r2SCAN gives SrPtGa4 (space group Cmcm) a bulk resistivity times mean free path along the axis where the product is largest of 24.7 ×10⁻¹⁶ Ω m².

r2SCAN+rVV10 predicts that potassium lithium lead chloride (KLiPbCl$_4$) (space group P2$_1$/m) has a calculated energy gap of 4.29 eV.

r2SCAN predicts that hexagonal InNi$_2$ (space group P6$_3$/mmc) has a lightness (L*) of 73, an a* coordinate in CIELAB color space of 5, a CIE 1976 b* coordinate of 13 and a CIE 1976 a,b chroma of 14.

r2SCAN+U predicts that Li9V5Si2O16 (space group P-1) has a cell volume per atom of 8.5 Å3/atom.

GW (G0W0 from r2SCAN) gives calcium bismuth oxide (Ca$_4$Bi$_6$O$_{13}$) (space group Amm2) a calculated energy gap of 3.31 eV. As measured, it has a band gap of 2.82 eV (powder, diffuse reflectance).

r2SCAN+rVV10 gives IScSe (space group Pmmn) a ΔE$_f$ of -1.74 eV/atom.

r2SCAN predicts that nickel cobalt sulfide (Ni$_2$CoS$_4$) (space group Imma) has an interband contribution to ε$_2$ at 3 eV of 12 and an interband contribution to ε$_2$ at 5 eV of 4.7.

r2SCAN+rVV10 gives the Ba-Pd-Zn compound Ba$_2$PdZn (space group R3m) a Zn quadrupolar coupling constant C$_Q$ (absolute value) of 21.8 MHz and a highest zero-field quadrupole resonance frequency of the Zn nuclei of 6.55 MHz.

r2SCAN gives YCu4Ge2 (space group P42/mnm) an absorption cross section per unit volume of a small sphere in water from 400 to 700 nm of 19 μm²/μm³ and an absorption cross section per unit volume of a small sphere in water from 700 to 1350 nm of 5.6 μm²/μm³.

r2SCAN predicts that the Ti-Co-Au compound Ti$_3$Co$_2$Au (space group P4/mmm) has a bulk modulus K of 155 GPa.

r2SCAN gives AgZn4Al7 (space group P-3m1) a bulk resistivity times mean free path along the axis where the product is largest of 10.3 ×10⁻¹⁶ Ω m².

r2SCAN+U gives lithium copper neptunium oxide (LiCuNpO$_4$) (space group Imma) an electron occupation of the 2p subshell per oxygen atom of 4.6 and an occupied O 2p band center relative to the Fermi level of -4.50 eV.

HSE06 predicts that hafnium zirconium nickel antimonide (HfZr$_2$Ni$_4$Sb$_4$) (space group I$\bar{4}$2m) has a calculated energy gap of 0.84 eV.

HSE06 predicts that H$_5$O$_8$P$_2$Tl (space group C2/c) has a calculated minimum direct band gap of 6.65 eV, a calculated band-gap energy (incl. SOC) of 6.23 eV and a calculated min. direct gap (incl. SOC) of 6.23 eV.

r2SCAN gives the 121Sb Mössbauer effect in lanthanum palladium tin antimonide (LaPd$_2$SnSb) (space group P4/nmm) a Sb isomer shift δ (vs. InSb) of -0.32 mm/s, an electric quadrupole interaction parameter eQV_zz for antimony of 8.27 mm/s, an antimony electric field gradient (V$_{zz}$) of -18.9 ×10²¹ V/m² and an EFG asymmetry parameter η at the Sb site of 0.00.

r2SCAN gives Ba2CaTeO6 (space group Fm-3m) a mean Bader charge on barium atoms of 1.60 e, a mean Bader charge on calcium atoms of 1.59 e, a mean Bader charge on tellurium atoms of 3.42 e and a mean Bader charge on oxygen atoms of -1.37 e.

r2SCAN predicts that the Sr-Cu-Al compound SrCu$_4$Al$_6$ (space group P$\bar{6}$m2) (remark: metallic, and in good metals electrons carry most of the heat) has a Pugh's ratio B/G of 1.66, a longitudinal speed of sound of 6.02 km/s, a transverse wave speed c$_T$ of 3.48 km/s, a mean sound velocity v$_m$ of 3.87 km/s, a Debye temperature of 457 K and a minimum phonon thermal conductivity of 1.1 W/m-K.

r2SCAN shifted to the HSE06 gap gives BrCsO$_3$ (space group R3m) a photon energy at which the direct absorption coefficient reaches 1 μm⁻¹ of 5.63 eV, a calculated optical absorption onset relative to E$_g$ of 0.00 eV, a photon energy at which the direct absorption coefficient reaches 10 μm⁻¹ of 5.87 eV, a direct absorption coefficient at 589 nm of 0.00 per μm and an ideal PCE at 0.5 μm absorber thickness (direct transitions only) of 0.0 %.

r2SCAN predicts that ClF$_2$Pd (space group P1) has a nearest-neighbour Pd–F distance of 1.95 Å and a nearest-neighbour Pd–Cl distance of 2.27 Å.

r2SCAN gives ZrFe2B2 (space group I4/mmm) an absorption cross section per unit volume of a small sphere in water from 400 to 700 nm of 15 μm²/μm³ and an absorption cross section per unit volume of a small sphere in water from 700 to 1350 nm of 4.5 μm²/μm³.

r2SCAN predicts that the Y-Pt-Zn compound Y$_3$Pt$_2$Zn$_9$ (space group Immm) has a shortest Zn–Zn distance of 2.49 Å, a nearest-neighbour Pt–Zn distance of 2.60 Å and a nearest-neighbour Y–Zn distance of 2.99 Å.

r2SCAN gives manganese tantalum sulfide (MnTa$_3$S$_8$) (space group P6$_3$mc) a plasma frequency of 2.42 eV, an RMS Fermi velocity of 3.87 ×10⁵ m/s, a ρ·λ of 35.1 ×10⁻¹⁶ Ω m², a minimum plasma frequency of 0.73 eV, a maximum plasma frequency of 2.92 eV and a product of bulk resistivity and mean free path (ρ$_{0λ}$) along the optimal axis of 24.7 ×10⁻¹⁶ Ω m².

r2SCAN gives the Ba-Ca-Au-Sn compound BaCaAu$_4$Sn$_2$ (space group R$\bar{3}$m) a lightness (L*) of 85, an a* coordinate in CIELAB color space of 1, a CIE 1976 b* coordinate of 4 and a CIE 1976 a,b chroma of 5.

r2SCAN+rVV10 predicts that Rb3KI4 (space group P2/c) has an energy above the ground-state hull of 1 meV per atom, an E$_{coh}$ of 2.86 eV/atom, a density of 3.53 g/cc and an E$_{form}$ (SOC) of -1.691 eV/atom.

r2SCAN gives C$_4$N$_4$PtTl$_2$ (space group P2$_1$/c) a ΔE$_f$ of 0.13 eV/atom.

r2SCAN predicts that NaCrSnS4 (space group Pm) has an average Bader volume per Na atom of 10.2 Å^3, an average Bader volume per Cr atom of 9.8 Å^3, an average Bader volume per Sn atom of 14.2 Å^3 and an average Bader volume per S atom of 29.1 Å^3.

r2SCAN predicts that zirconium cobalt nickel silicide (ZrCoNiSi$_2$) (space group I$\bar{4}$m2) has a net magnetic moment μ of 0.00 μ_B/atom.

r2SCAN+U gives iron scandium oxide (FeScO$_3$) (space group P6$_3$/mmc) a net magnetic moment μ of 0.00 μ_B/atom.

r2SCAN predicts that LiO$_5$PZr (space group C2/c) has a ΔE$_f$ of -2.96 eV/atom.

r2SCAN+rVV10 gives PdSbTe (space group P2$_1$/c) a mean Bader charge on palladium atoms of -0.35 e, a mean Bader charge on antimony atoms of 0.44 e and a mean Bader charge on tellurium atoms of -0.10 e.

r2SCAN predicts that NaAmNb4O12 (space group I4/mmm) has an average Bader volume per Na atom of 8.4 Å^3, an average Bader volume per Am atom of 16.7 Å^3, an average Bader volume per Nb atom of 9.0 Å^3 and an average Bader volume per O atom of 14.6 Å^3.

r2SCAN gives the Co-Rh-Pd compound Co$_4$RhPd (space group F$\bar{4}$3m) a stiffness matrix element C$_{11}$ of 304 GPa, a stiffness matrix element C$_{12}$ of 161 GPa and a stiffness matrix element C$_{44}$ of 90.7 GPa.